{"compound": "NbCr2Se6", "space_group": "C2/m", "method": "rVV10", "K_0 [GPa]": 43}
{"compound": "(110)-oriented tetragonal ZnRh3Nb2 surface", "space_group": "P4/mmm", "system": "8.1 Å thin film", "method": "r²SCAN+SOC", "theoretical energy band gap [eV]": 0.00}
{"compound": "trigonal LaSrNaBr6", "space_group": "P3", "system": "neutral interstitial sodium, supercell size: 27 atoms, reference: pure elements", "method": "r²SCAN", "defect formation enthalpy ΔH_f [eV]": 0.43}
{"compound": "Sr4MoWO8", "space_group": "Cmmm", "method": "TM", "formation energy per atom [eV per atom]": -2.58}
{"compound": "Ca2Ni12P7", "space_group": "P-6", "system": "Sr substituting for Ca (15-fold site), 1 in 4", "method": "r²SCAN", "cell length a [Å]": 9.030, "c [Å]": 3.669, "average bond length at the dopant site (15 nearest neighbors) [Å]": 2.978, "per-atom volume change ΔV/V_0 [%]": 0.985}
{"compound": "tetragonal NbRbFr2Te4", "space_group": "I-42m", "method": "GGA-PBEsol", "C44 [GPa]": -3.76}
{"compound": "zincblende ZnTe", "system": "vanadium dopant on a zinc site, doped with 12.5% vanadium", "method": "LDA", "total spin moment m_s of the cell [μB]": 3, "maximum spin magnetic moment on a single atom [μB]": 2.341}
{"compound": "monoclinic Zn2Ag6Au", "space_group": "C2/m", "method": "r²SCAN+SOC", "remark": "doubtful: it includes the strain energy of another functional's geometry", "formation energy per atom [eV per atom]": -0.06}
{"compound": "trigonal Mo3YLiO8", "space_group": "P3m1", "system": "nitrogen dopant on an oxygen site (next to 1 Li), 1-in-24 replacement", "method": "r²SCAN", "cell length a [Å]": 5.781, "c [Å]": 5.187, "mean dopant–nearest-neighbour distance [Å]": 1.957, "per-atom volume change ΔV/V_0 [%]": 0.246}
{"compound": "monoclinic HfCs2Cl4Br2", "space_group": "C2/m", "method": "r²SCAN", "remark": "doubtful", "m_e* [mₑ]": 2.15}
{"compound": "(100)-oriented tetragonal Cs2GeCl4Br2 surface", "space_group": "I4/mmm", "system": "11.1 Å thin film", "method": "GGA-PBEsol", "surface formation energy [J/m2]": 0.11}
{"compound": "(010)-oriented orthorhombic Zn8Pt2Mn surface", "space_group": "Immm", "system": "10.5 Å thin film", "method": "r²SCAN", "remark": "not the ground state", "magnetic moment [Bohr magnetons per atom]": 0.35}
{"compound": "monoclinic Sc5S7", "space_group": "C2/m", "system": "neutral sulfur-site vacancy (site 2 of 4), Sc-rich limit, 36-atom supercell", "method": "HSE", "remark": "doubtful: it includes the strain energy of another functional's geometry", "defect formation enthalpy ΔH_f [eV]": 0.69}
{"compound": "trigonal Zn2Cd6SSe7", "space_group": "P3m1", "system": "neutral selenium-site vacancy (site 1 of 7), supercell size: 48 atoms", "method": "HSE", "mean outward displacement of first-shell atoms from the defect site [Å]": 0.045, "largest displacement of a host atom [Å]": 0.760}
{"compound": "monoclinic AlNbO4", "space_group": "C2/m", "system": "Mn substituting for Nb, 1 in 6", "method": "HSE", "theoretical largest energy gap near the Fermi level [eV]": 2.855, "theoretical ε(lowest unoccupied) − ε(highest occupied) [eV]": 2.855, "total spin moment m_s of the cell [μB]": 2, "maximum spin magnetic moment on a single atom [μB]": 2.635}
{"compound": "tetragonal Sn3YLa4", "space_group": "I4/mcm", "method": "HISS", "theoretical energy band gap [eV]": 0.00}
{"compound": "triclinic Ga4Ag8Sr", "space_group": "P-1", "system": "indium dopant on a silver site (10-fold site), 1-in-16 replacement", "method": "r²SCAN+D4", "DOS within ~0.4 eV of E_F [states/eV per atom]": 0.286}
{"compound": "(100)-oriented monoclinic YLa2Mg surface", "space_group": "C2/m", "system": "13.1 Å thin film", "method": "HSE", "remark": "doubtful: it includes the strain energy of another functional's geometry", "surface formation energy [J/m2]": 0.80}
{"compound": "Bi3SbTe2", "space_group": "C2/c", "method": "SevenNet-0 (machine-learned potential)", "remark": "doubtful: it relaxed to a cell whose proportions differ from the given one's by over 8%", "formation energy per atom [eV per atom]": -0.09}
{"compound": "TaCo2Ni", "space_group": "I-4m2", "method": "OFR2", "magnetic moment [Bohr magnetons per atom]": 0.42}
{"compound": "rhombohedral TiWHf2C4", "space_group": "R3m", "method": "PET-OMat-S (machine-learned potential)", "remark": "without LO-TO splitting", "maximum zone-center phonon frequency (no LO-TO splitting) [cm^-1]": 716}
{"compound": "(001)-oriented perovskite VYO3 surface", "space_group": "Pnma", "system": "7.8 Å thin film", "method": "HSE12s", "magnetic moment [Bohr magnetons per atom]": 0.40}
{"compound": "AgZnGaS3", "space_group": "Cm", "method": "LDA", "remark": "doubtful: it includes the strain energy of another functional's geometry", "formation energy per atom [eV per atom]": -0.69}
{"compound": "tetragonal Cu6Ag2Rh3Ni", "space_group": "I4mm", "method": "SevenNet-0 (machine-learned potential)", "Hill-averaged shear modulus G_H [GPa]": 42.49, "Hill-averaged Young's modulus [GPa]": 117.0, "highest Γ-point phonon frequency of the simulation cell [cm^-1]": 250.9, "ΔE_mix vs. P4/mmm Rh2AgCu3 and P4/mmm Ni2AgCu3 [meV/atom]": -1.892, "ν (Hill average)": 0.377, "polycrystalline longitudinal elastic wave velocity v_l [km s⁻¹]": 4.667}
{"compound": "tetragonal Au3Ca4Sb", "space_group": "I4/mmm", "system": "platinum dopant on a gold site (14-fold site), 1-in-12 replacement", "method": "r²SCAN", "remark": "doubtful", "DOS within ~0.4 eV of E_F [states/eV per atom]": 0.420}
{"compound": "monoclinic Pt2ZrSe3Te3", "space_group": "Cm", "method": "rVV10", "DOS within ~0.4 eV of E_F [states/eV per atom]": 0.331}
{"compound": "monoclinic SnSSe", "space_group": "C2/c", "system": "isolated sheet, 3 monolayers", "method": "mBEEF", "ionization potential [eV]": 6.82}
{"compound": "cubic AlCo2Ta", "space_group": "Fm-3m", "experiment": "ordered moment = 0.75 μB (for Co)", "method": "OFR2", "DOS within ~0.4 eV of E_F [states/eV per atom]": 0.266, "spin polarization P close to the Fermi level [%]": 83.20, "maximum spin magnetic moment on a single atom [μB]": 1.053}
{"compound": "(110)-oriented orthorhombic Tl2S2Te surface", "space_group": "Cmc21", "system": "5.9 Å thin film", "method": "mTASK", "ionization potential [eV]": 4.35}
{"compound": "ZnAu2Mn", "system": "(110) surface slab, roughly 9 Å in thickness, outermost Au sites occupied by Pt", "method": "GAM", "magnetic moment [Bohr magnetons per atom]": 1.13}
{"compound": "tetragonal RhFe3Ti4", "space_group": "P4/mmm", "method": "GGA-PBEsol", "magnetic moment [Bohr magnetons per atom]": 0.05}
{"compound": "tetragonal InIr2Nb2", "space_group": "P4/mbm", "method": "optB88-vdW", "DOS within ~0.4 eV of E_F [states/eV per atom]": 0.529}